DFT results

cubic lithium iodide was studied in PBE (remark: without LO-TO splitting), where its ω_max(Γ) equals 117 1/cm. Measurements on LiI (Fm-3m) find a highest zone-centre phonon of 144 cm⁻¹ (film, far-infrared transmission).
Within PET-MAD-S 1.6 (machine-learned potential), InGaSb2 in P3m1 (remark: without LO-TO splitting) is found to have an ω_max(Γ) of 205 1/cm.
As2 Bi1 Ga4 Sb1 in Pmm2, No. 25 was studied in PET-OMat-S (machine-learned potential) (remark: without LO-TO splitting), where its ω_max(Γ) equals 224 1/cm.
C2 Si1 Zr1 in P3m1, No. 156 was studied in PBE (remark: without LO-TO splitting), where its ω_max(Γ) equals 848 1/cm.
Within PBE, nickel monoboride in P6_3/mmc, No. 194 (remark: without LO-TO splitting) is found to have an ω_max(Γ) of 1013 1/cm.
Within PBEsol, ε-FeSi in P213 (at 16 GPa) (remark: without LO-TO splitting) is found to have an ω_max(Γ) of 524 1/cm. As measured, FeSi (cubic B20, P213) at ambient pressure has a highest zone-centre phonon of 454 cm⁻¹ (single crystal, 4 K, far-infrared reflectivity).
Within LDA, 1T-tantalum diselenide in P-3m1, No. 164 (remark: without LO-TO splitting) is found to have an ω_max(Γ) of 269 1/cm.
A sheet of GeSe was studied in r2SCAN (remark: doubtful: it relaxed to a cell whose proportions differ from the given one's by over 8%; without LO-TO splitting), where its ω_max(Γ) equals 246 1/cm.
Ba1 Mg1 Se2 in R-3m, No. 166 (at p = 4 GPa) was studied in MACE-MPA-0 (machine-learned potential) (remark: without LO-TO splitting), where its ω_max(Γ) equals 247 1/cm.
Al1 N2 Sc1 in Pna2_1, No. 33 ((100) plane strained biaxially by -0.75%) was studied in PBEsol (remark: without LO-TO splitting), where its ω_max(Γ) equals 739 1/cm.
Within PBE, Al3 As1 P2 in Pmm2, No. 25 (under +2.4% shear between [001] and [100]) (remark: without LO-TO splitting) is found to have an ω_max(Γ) of 439 1/cm.
Within PBEsol, Au1 Pd1 in Pm-3m, No. 221 (fixed PdCu cell) (remark: without LO-TO splitting) is found to have an ω_max(Γ) of 269 1/cm.
Within MACE-MPA-0 (machine-learned potential), Al3 Co3 Ti1 W1 in R-3m, No. 166 (remark: without LO-TO splitting) is found to have an ω_max(Γ) of 394 1/cm.
Mg3Zn5S7Se in P3m1 was studied in PBEsol (remark: without LO-TO splitting), where its ω_max(Γ) equals 415 1/cm.
Within PET-MAD-S 1.6 (machine-learned potential), CdHgZnTe3 in P3m1 (-2.4% biaxial strain in the (0001) plane) (remark: without LO-TO splitting) is found to have an ω_max(Γ) of 184 1/cm.
cadmium telluride (+1.6% uniaxial deformation along [001], cell otherwise fixed) was studied in Stillinger-Weber (force field) (remark: without LO-TO splitting), where its ω_max(Γ) equals 168 1/cm. Experimentally, unstrained CdTe (F-43m) has a highest zone-centre phonon of 141 cm⁻¹ (Raman scattering).